DFT results

CrS in Cmcm by r2SCAN meta-GGA => volume per atom 17.5 Å3/atom [experiment: CrS (P63/mmc): volume 14.81 Å³/atom (diffraction)]
TmFe2Te4 in P-3m1 by r2SCAN meta-GGA => volume per atom 32.0 Å3/atom